First-principles data

DFT (PBEsol) run on cubic ZrO2 [Fm-3m] finished: shear modulus (Hill average) = 111.0 GPa, Young's modulus (Hill average) = 290.8 GPa, energy relative to the P21/c structure = 47.93 meV/atom, Poisson's ratio (Hill average) = 0.310, longitudinal speed of sound in a polycrystal = 7.995 km/s [experiment: Young's modulus 210 GPa (cubic), Poisson's ratio 0.31 (cubic, 298 K); ZrO2 (baddeleyite, P21/c): shear modulus 97 GPa; ZrO2 (phase not stated): longitudinal speed of sound 7020 m/s (ceramic, sample density 5.70 g/cm3)]
SevenNet-l3i5+D3(BJ) (machine-learned potential) run on Cr2CuAgO4 [C2/m] finished: shear modulus (Hill average) = 35.91 GPa, Young's modulus (Hill average) = 99.17 GPa, Poisson's ratio (Hill average) = 0.381, longitudinal speed of sound in a polycrystal = 5.573 km/s, transverse speed of sound in a polycrystal = 2.444 km/s, elastic Debye temperature = 361.7 K
PET-OMat-S (machine-learned potential) run on InAlAsBi [Pmm2] finished: shear modulus (Hill average) = 21.07 GPa, Young's modulus (Hill average) = 54.39 GPa, Poisson's ratio (Hill average) = 0.291, longitudinal speed of sound in a polycrystal = 3.554 km/s, transverse speed of sound in a polycrystal = 1.931 km/s, elastic Debye temperature = 203.6 K
PET-OMAD-S (machine-learned potential) run on MoTiN2 [P63/mmc] finished: shear modulus (Hill average) = 196.4 GPa, Young's modulus (Hill average) = 485.2 GPa, elastic constant C11 = 534.0 GPa, elastic constant C12 = 158.5 GPa, elastic constant C13 = 182.0 GPa, elastic constant C33 = 648.8 GPa
PET-MAD-S 1.6+D3(BJ) (machine-learned potential) run on BiSb3SeTe5 [R3m] finished: shear modulus (Hill average) = 17.88 GPa, Young's modulus (Hill average) = 45.17 GPa, elastic constant C11 = 65.37 GPa, elastic constant C12 = 20.58 GPa, elastic constant C13 = 20.94 GPa, elastic constant C33 = 38.96 GPa
MACE-MPA-0 (machine-learned potential) run on Ruddlesden–Popper Sn2Ba3O7 finished: shear modulus (Hill average) = 60.95 GPa, Young's modulus (Hill average) = 154.5 GPa, highest zone-centre vibration of the computed cell = 667.2 cm⁻¹, Poisson's ratio (Hill average) = 0.267, longitudinal speed of sound in a polycrystal = 5.403 km/s, transverse speed of sound in a polycrystal = 3.045 km/s
PET-OMat-S (machine-learned potential) run on BiCo2AuO4 [C2/m] finished: shear modulus (Hill average) = 58.73 GPa, Young's modulus (Hill average) = 155.9 GPa
PET-OMat-S (machine-learned potential) run on NbV2IrO8 [C2/m] finished: shear modulus (Hill average) = 95.78 GPa, Young's modulus (Hill average) = 249.7 GPa
PET-OMAD-S (machine-learned potential) run on ordered Mg0.25Cd0.75S0.5Se0.5 [P3m1] finished: shear modulus (Hill average) = 15.03 GPa, Young's modulus (Hill average) = 41.25 GPa, elastic constant C11 = 74.75 GPa, elastic constant C12 = 46.33 GPa, elastic constant C13 = 39.68 GPa, elastic constant C33 = 83.49 GPa
PET-OMAD-S (machine-learned potential) run on V2HfCN2 [P3m1] finished: shear modulus (Hill average) = 160.4 GPa, Young's modulus (Hill average) = 402.6 GPa, elastic constant C11 = 471.5 GPa, elastic constant C12 = 169.0 GPa, elastic constant C13 = 181.6 GPa, elastic constant C33 = 459.4 GPa
spline MEAM (force field) run on BC8 Si finished: shear modulus (Hill average) = 108.0 GPa, Young's modulus (Hill average) = 277.1 GPa, energy relative to the diamond structure = 75.50 meV/atom, Poisson's ratio (Hill average) = 0.283, Vickers hardness (empirical estimate) = 16.31 GPa, longitudinal speed of sound in a polycrystal = 11.42 km/s [experiment: Si (Fd-3m): Poisson's ratio 0.23 (substrate, approximate), microindentation hardness 1150 kgf/mm², or 11.28 GPa; Si (cubic, Fd-3m): longitudinal speed of sound 8.98 km/s (0 K); Si (diamond, Fd-3m): shear modulus 67 GPa (298 K, in the (111) plane), Young's modulus 169 GPa (298 K, in the (111) plane)]
PET-OMAD-S (machine-learned potential) run on ordered MgS0.25Se0.25Te0.5 [Cm] finished: shear modulus (Hill average) = 12.57 GPa, Young's modulus (Hill average) = 34.19 GPa, highest zone-centre vibration of the computed cell = 318.4 cm⁻¹, energy relative to the Pm order with 46% unlike pairs = -7.083 meV/atom, Poisson's ratio (Hill average) = 0.360, longitudinal speed of sound in a polycrystal = 4.124 km/s
PET-OMAD-S (machine-learned potential) run on GaSb, in the GaBi lattice finished: shear modulus (Hill average) = 24.62 GPa, Young's modulus (Hill average) = 57.94 GPa, elastic constant C11 = 53.61 GPa, elastic constant C12 = 17.97 GPa, elastic constant C44 = 30.58 GPa, Poisson's ratio (Hill average) = 0.176 [experiment: unstrained GaSb (F-43m): shear modulus 34 GPa (polycrystal, 298 K), C12 41.2 GPa (302 K, ultrasonic pulse-echo), C44 43.3 GPa (single crystal, 298 K, adiabatic); unstrained GaSb (cubic, F-43m): Young's modulus 76 GPa (298 K), C11 88.4 GPa (single crystal); unstrained GaSb (sphalerite, F-43m): Poisson's ratio 0.3]
PET-OMat-S (machine-learned potential) run on Al4RhCo3 [Im-3m] finished: shear modulus (Hill average) = 91.77 GPa, Young's modulus (Hill average) = 234.6 GPa, elastic constant C11 = 250.0 GPa, elastic constant C12 = 139.5 GPa, elastic constant C44 = 128.9 GPa, Poisson's ratio (Hill average) = 0.278
GFN1-xTB (tight binding) run on rock-salt GaAs finished: shear modulus (Hill average) = 22.07 GPa, Young's modulus (Hill average) = 59.74 GPa, energy relative to the zinc blende structure = 213.3 meV/atom, Poisson's ratio (Hill average) = 0.353, longitudinal speed of sound in a polycrystal = 3.988 km/s, transverse speed of sound in a polycrystal = 1.900 km/s [experiment: GaAs (F-43m): shear modulus 48.7 GPa, Young's modulus 119 GPa (single crystal), Poisson's ratio 0.24, longitudinal speed of sound 5.09 km/s (298 K), transverse speed of sound 3.35 km/s (300 K)]
PET-OMat-S (machine-learned potential) run on MnMgTe2 [R3m] (remark: not the ground state) finished: shear modulus (Hill average) = 11.63 GPa, Young's modulus (Hill average) = 31.59 GPa, elastic constant C11 = 57.23 GPa, elastic constant C12 = 30.43 GPa, elastic constant C13 = 25.36 GPa, elastic constant C33 = 56.83 GPa
PET-OMat-S (machine-learned potential) run on VHf2TiO8 [Pmmm] finished: shear modulus (Hill average) = 103.4 GPa, Young's modulus (Hill average) = 267.5 GPa, Poisson's ratio (Hill average) = 0.293, longitudinal speed of sound in a polycrystal = 7.130 km/s, transverse speed of sound in a polycrystal = 3.857 km/s, elastic Debye temperature = 565.8 K
PET-OMat-S (machine-learned potential) run on MoTa [Cmmm] finished: shear modulus (Hill average) = 63.63 GPa, Young's modulus (Hill average) = 174.1 GPa, Poisson's ratio (Hill average) = 0.368, longitudinal speed of sound in a polycrystal = 4.736 km/s, transverse speed of sound in a polycrystal = 2.164 km/s, elastic Debye temperature = 282.8 K
PET-OMat-S (machine-learned potential) run on Au3Co2Fe2 [I4mm] finished: shear modulus (Hill average) = 36.93 GPa, Young's modulus (Hill average) = 102.3 GPa, elastic constant C11 = 188.5 GPa, elastic constant C12 = 119.3 GPa, elastic constant C13 = 138.8 GPa, elastic constant C33 = 168.2 GPa
EAM (force field) run on Cu6Pt [R-3m] finished: shear modulus (Hill average) = 41.89 GPa, Young's modulus (Hill average) = 114.1 GPa, elastic constant C11 = 210.4 GPa, elastic constant C12 = 110.6 GPa, elastic constant C13 = 90.05 GPa, elastic constant C33 = 238.9 GPa
DFT (PBEsol) run on FeAsI [Pmn21] finished: shear modulus (Hill average) = 68.22 GPa, Young's modulus (Hill average) = 165.7 GPa, Poisson's ratio (Hill average) = 0.214, longitudinal speed of sound in a polycrystal = 4.963 km/s, transverse speed of sound in a polycrystal = 2.993 km/s
PET-OMat-S (machine-learned potential) run on IrCu2 [P-3m1] finished: shear modulus (Hill average) = 82.93 GPa, Young's modulus (Hill average) = 218.9 GPa, elastic constant C11 = 371.1 GPa, elastic constant C12 = 158.9 GPa, elastic constant C13 = 114.5 GPa, elastic constant C33 = 317.8 GPa
MACE-MPA-0 (machine-learned potential) run on HfWO4 [Pc] finished: shear modulus (Hill average) = 64.54 GPa, Young's modulus (Hill average) = 173.6 GPa, Poisson's ratio (Hill average) = 0.345, longitudinal speed of sound in a polycrystal = 5.207 km/s, transverse speed of sound in a polycrystal = 2.534 km/s, elastic Debye temperature = 372.9 K
MACE-MPA-0 (machine-learned potential) run on cubic TiSrO3, external pressure of 4.5 GPa finished: shear modulus (Hill average) = 115.0 GPa, Young's modulus (Hill average) = 287.3 GPa, elastic constant C11 = 347.9 GPa, elastic constant C12 = 112.9 GPa, elastic constant C44 = 113.3 GPa, Poisson's ratio (Hill average) = 0.250 [experiment: TiSrO3 (Pm-3m) at ambient pressure: Young's modulus 267 GPa, Poisson's ratio 0.237; TiSrO3 (cubic perovskite, Pm-3m) at ambient pressure: C11 322 GPa (resonant ultrasound spectroscopy), C12 104 GPa (resonant ultrasound spectroscopy); TiSrO3 (cubic, Pm-3m) at ambient pressure: C44 127 GPa; TiSrO3 (perovskite, Pm-3m): shear modulus 117 GPa (isotropic aggregate value)]
PET-MAD-S 1.6 (machine-learned potential) run on ordered Mg0.5Zn0.5O [P3m1] finished: shear modulus (Hill average) = 45.06 GPa, Young's modulus (Hill average) = 121.3 GPa, energy relative to the Cm structure = 0.71 meV/atom
PET-OMat-S (machine-learned potential) run on Ni3Pd4Co3 [Cm] finished: shear modulus (Hill average) = 56.58 GPa, Young's modulus (Hill average) = 153.1 GPa, Poisson's ratio (Hill average) = 0.353, longitudinal speed of sound in a polycrystal = 4.965 km/s, transverse speed of sound in a polycrystal = 2.365 km/s, elastic Debye temperature = 338.7 K
optB88-vdW run on zinc-blende Si0.5Ge0.5 finished: shear modulus (Hill average) = 56.77 GPa, Young's modulus (Hill average) = 134.8 GPa, energy relative to the P-6m2 structure = -1.34 meV/atom, Poisson's ratio (Hill average) = 0.187, Vickers hardness (empirical estimate) = 8.572 GPa
PET-OMat-S (machine-learned potential) run on MoReO6 [P2/m] finished: shear modulus (Hill average) = 100.0 GPa, Young's modulus (Hill average) = 245.4 GPa, energy relative to the Cmmm order = -3.171 meV/atom
PET-OMat-S (machine-learned potential) run on PbSiGe2 [Cm] finished: shear modulus (Hill average) = 28.52 GPa, Young's modulus (Hill average) = 71.62 GPa
PET-MAD-S 1.6 (machine-learned potential) run on ordered InP0.25As0.25Sb0.5 [P3m1] finished: shear modulus (Hill average) = 23.83 GPa, Young's modulus (Hill average) = 61.78 GPa, elastic constant C11 = 82.51 GPa, elastic constant C12 = 35.65 GPa, elastic constant C13 = 29.47 GPa, elastic constant C33 = 101.0 GPa
GFN1-xTB (tight binding) run on ordered Zr0.5Ti2.5CN [C2] finished: shear modulus (Hill average) = 78.77 GPa, Young's modulus (Hill average) = 209.4 GPa, Poisson's ratio (Hill average) = 0.329, longitudinal speed of sound in a polycrystal = 7.500 km/s, transverse speed of sound in a polycrystal = 3.787 km/s, elastic Debye temperature = 558.9 K
r2SCAN meta-GGA run on rock-salt SnTe [Fm-3m] finished: shear modulus (Hill average) = 29.95 GPa, Young's modulus (Hill average) = 73.16 GPa, elastic constant C11 = 125.5 GPa, elastic constant C12 = 2.88 GPa, elastic constant C44 = 17.71 GPa, Poisson's ratio (Hill average) = 0.221 [experiment: shear modulus 19.7 GPa (ultrasonic pulse echo), Young's modulus 51.2 GPa (ultrasonic pulse echo), C11 112.5 GPa (298 K), C12 2.1 GPa (298 K), C44 9.69 GPa (298 K), Poisson's ratio 0.267 (isotropic average of measured elastic constants)]